DFT results

According to r2SCAN+D3(BJ), trigonal ordered InSe0.5S0.5 [P3m1] has a harmonic mean of the directional hole effective masses of 0.293 m₀.
According to PET-OMAD-S (machine-learned potential), LaSO [Cmce] has a mean atomic volume of 19.2 Å³/atom. In experiments on LaSO (Cmce), the volume is 19.43 Å³/atom (diffraction).